MgRhCuIn [Pmmm] by HSE06 => atomic volume 15.8 A^3/atom
monoclinic ZrO2 [P21/c] by PET-OMat-S (machine-learned potential) => atomic volume 12.0 A^3/atom [experimental value: volume = 11.88 Å³/atom (diffraction)]
Ti₆PdSb₂ [P-62m] by HISS+SOC => atomic volume 17.6 A^3/atom
CdO [Pm-3m] by r²SCAN => atomic volume 12.2 A^3/atom [experimental value: CdO (Fm-3m): volume = 12.94 Å³/atom (diffraction)]